First-principles data

1. MnTeMoO6, N substituting for O (3-fold site) in a sheet, 1 in 24: optPBE-vdW (remark: not the ground state) net spin moment of the cell 19 μB, largest spin moment on one atom 4.393 μB
2. SrPd2ZnGa in I-4m2, neutral Ga interstitial, 25-atom cell: LDA density of states within about 0.4 eV of the Fermi level 0.439 states/eV per atom
3. ordered La2Br2.5Cl0.5 in C2/m, neutral Br vacancy (V_Br) (site 2 of 3), supercell size: 30 atoms, reference: pure elements: TM (remark: doubtful: it includes the strain energy of another functional's geometry) formation energy 4.3 eV
4. rock-salt SnTe in Fm-3m, W substituting for Sn, 1 in 16: HSE (remark: doubtful: it includes the strain energy of another functional's geometry) substitution energy 3.3 eV
5. MgMo2O5 in Cmcm, O-site Cl (Cl_O) (next to 1 Mg and 3 Mo), sublattice concentration 1/30: GGA-PBEsol (remark: doubtful: the cells may differ in a second way, such as a distortion that only some of them made, so their differences needn't come from the stated change) density of states within about 0.4 eV of the Fermi level 0.371 states/eV per atom
6. Ag3Ga2 in R-3, (10-11) surface, 12.0 Å film: HISS (remark: doubtful) density of states within about 0.2 eV of the Fermi level 0.239 states/eV per atom
7. MgGaAlO4 in C2/m, neutral O vacancy (V_O) (next to 3 Ga and 2 Mg), supercell size: 42 atoms, reference: pure elements: GGA-PBEsol formation energy 5.0 eV
8. ReOF2 in C2/m, free-standing 2D crystal, layer number N = 1: v2-sregTM density of states within about 0.2 eV of the Fermi level 0.190 states/eV per atom
9. Ag7Al in I4/mmm, (100) slab, thickness t = 4.0 Å: EV93 density of states within about 0.2 eV of the Fermi level 0.343 states/eV per atom
10. Nb10Ge7 in P-31m: LDA density of states within about 0.4 eV of the Fermi level 0.543 states/eV per atom
11. LaTl5Te4 in C2/m, (010) slab, thickness t = 6.9 Å: GGA-PBEsol surface energy 0.3 J/m2
12. LaPSe in Pnma, (010) slab, thickness t = 11.6 Å: HISS+SOC (remark: doubtful: the gap is so narrow that the bands may be crossed or inverted) calculated band gap 0.1 eV
13. ZrMo2B4 in C2/m, W substituting for Mo, 1 in 10: HSE density of states within about 0.4 eV of the Fermi level 0.270 states/eV per atom
14. Al6P3As2Sb in Cm, neutral As antisite on the P site (As_P) (site 1 of 3), simulation box of 36 atoms: r²SCAN mean outward shift of the defect site's first shell of neighbours 0.059 Å, largest shift of a host atom 0.062 Å
15. UMoC2 in Pnma, (001) slab, thickness t = 16.5 Å: LDA (VWN) (remark: doubtful: it includes the strain energy of another functional's geometry) surface energy 3.4 J/m2
16. YInSe2 in R3m: DD-r2SCANH calculated widest gap near the Fermi level 1.389 eV, calculated gap between filled and empty levels 1.389 eV
17. Sr3ScCrO6 in R-3c, O-site N (N_O), sublattice concentration 1/24: r²SCAN (remark: not the ground state) net spin moment of the cell 11 μB, largest spin moment on one atom 2.496 μB
18. CuIrGeS4 in Imma, neutral Ir-on-Ge antisite, 28-atom cell: DD-r2SCANH (remark: doubtful) net spin moment of the cell 0.500 μB, largest spin moment on one atom 0.039 μB
19. cesium bromodiiodide in Pnma, (001) slab, thickness t = 9.7 Å: GGA-PBEsol surface energy 0.1 J/m2
20. BaMg3Ga2 in C2/m: HSE03 calculated band gap 0.0 eV
21. Pt6Ni5P in Immm, (001) slab, thickness t = 5.7 Å: GGA-PBEsol net magnetic moment 0.4 μB/atom
22. Sc5RuPd4 in P4/mmm, (110) slab, thickness t = 6.9 Å: r²SCAN work function 3.8 eV
23. RuInO4, (001) film, about 8 Å thick (on the ordered crystal's own axes), with S for the outermost O: HSE calculated band gap 0.0 eV
24. Rb2Sb2Al2O7 in P-3m1, H substituting for O (5-fold site), 1 in 14: HSE calculated widest gap near the Fermi level 2.120 eV, calculated gap between filled and empty levels 1.571 eV, net spin moment of the cell 1 μB, largest spin moment on one atom 0.502 μB
25. Mg2Sc3Ag in P4/mmm, neutral Mg vacancy (V_Mg), simulation box of 24 atoms: r²SCAN mean outward shift of the defect site's first shell of neighbours -0.066 Å, largest shift of a host atom 0.159 Å
26. BaAu5 in P6/mmm, (10-10) slab, thickness t = 16.0 Å: HISS work function 4.3 eV
27. LaTaN2O in Pbcm, (010) surface, 11.2 Å film: HISS calculated smallest direct gap 3.184 eV; vs observed: bulk LaTaN2O (alloy, Imma): band gap = 2.0 eV (optical measurement)
28. SrRuOsO6 in P312, O-site S (S_O), x_S = 16.7%: HSE (remark: doubtful) calculated widest gap near the Fermi level 1.161 eV, calculated gap between filled and empty levels 1.161 eV, net spin moment of the cell 0.000 μB, largest spin moment on one atom 1.957 μB
29. Mn2SnS6 in C2/m, free-standing 2D crystal, layer number N = 1: HSE largest spin moment on one atom 3.451 μB
30. chalcopyrite magnesium silicon arsenide in I-42d, Mg-site Re (Re_Mg), sublattice concentration 1/16: GGA-PBEsol substitution energy 4.2 eV
31. IrS2O8 in C2/m, Cl substituting for O (site 1 of 3), 1 in 24: r2SCAN50 calculated gap between filled and empty levels 4.106 eV, net spin moment of the cell 2 μB, largest spin moment on one atom 0.680 μB
32. Sc6Zr2Ag, (10-10)-oriented slab, thickness: approx. 15 Å, indexing: ordered cell: GGA-PBEsol work function 3.7 eV